Within DFT-PBE, the (100) face of GeSi5 (space group #44) (7.8 Å thick hydrogen-passivated film) is found to have a computed bandgap of 1.21 eV.

The (110) surface of ScAuGe (space group F-43m) (6.7 Å film) was studied in DFT-HSE06, where its computed bandgap equals 0.00 eV.

Experimentally, Si0.5Ge0.5 (alloy, amorphous) has an optical gap of 1.43 eV (film, hydrogenated a-Si,Ge:H, about 50 at.% Ge, magnetron sputtered, Tauc plot). The (110) surface of zinc-blende SiGe (space group F-43m) (15.9 Å film, hydrogen-capped) was studied in HSE06@PBE, where its computed bandgap equals 1.53 eV.

A two-dimensional crystal of ScGe2SbSe5 (space group #156) (1-layer-thick film) was studied in vdW-DF-cx, where its computed bandgap equals 0.85 eV.

A two-dimensional crystal of Mg4CaZnCl12 was studied in DFT-HSE06, where its computed bandgap equals 6.50 eV.

Within HSE06@PBE, AlB3N4 (space group #187) is found to have a computed bandgap of 4.86 eV.

A sheet of In3GaSe4 (space group Cm) (1 layer) was studied in HSE06@PBE, where its computed bandgap equals 2.30 eV.

In experiments on bulk GeO2 (rutile, P42/mnm), the band gap is 4.6 eV (single crystal, spectroscopic ellipsometry). Within HSE06@PBE, the (110) face of tetragonal germanium oxide (9.5 Å slab) is found to have a computed bandgap of 2.81 eV.